tetragonal GeSc₂S₄(100) (I-4m2), slab thickness = 7.8 Å by LDA => calculated smallest direct gap 0.976 eV
rhombohedral In₂PSb(11-20) (R3m), slab thickness = 6.5 Å by PBEsol => calculated smallest direct gap 0.531 eV
rhombohedral Pb₄CdSTe₄(11-20) (R3m), slab thickness = 8.8 Å by HSE06 => calculated smallest direct gap 1.751 eV
trigonal CdZnSSe (P3m1) by HSE06@PBE => calculated smallest direct gap 1.997 eV [experimental value: Cd0.5Zn0.5S0.5Se0.5 (wurtzite, P63mc): band gap = 2.43 eV (film, 300 K, optical transmission)]
rhombohedral ScAlN₂(11-20) (R3m), slab thickness = 8.2 Å by BLYP => calculated smallest direct gap 1.814 eV
zincblende mercuric selenide(110) (F-43m), slab thickness = 13.1 Å by HSE06 => calculated smallest direct gap 0.897 eV [experimental value: bulk HgSe (F-43m): band gap = 0.0 eV (zero-gap material)]
tetragonal strontium lanthanum gallate (I4mm) by HSE06@PBE => calculated smallest direct gap 5.469 eV
rhombohedral BiSbTe₃ (R3m), 2D sheet, 2-layer slab by HSE06@PBE => calculated smallest direct gap 0.723 eV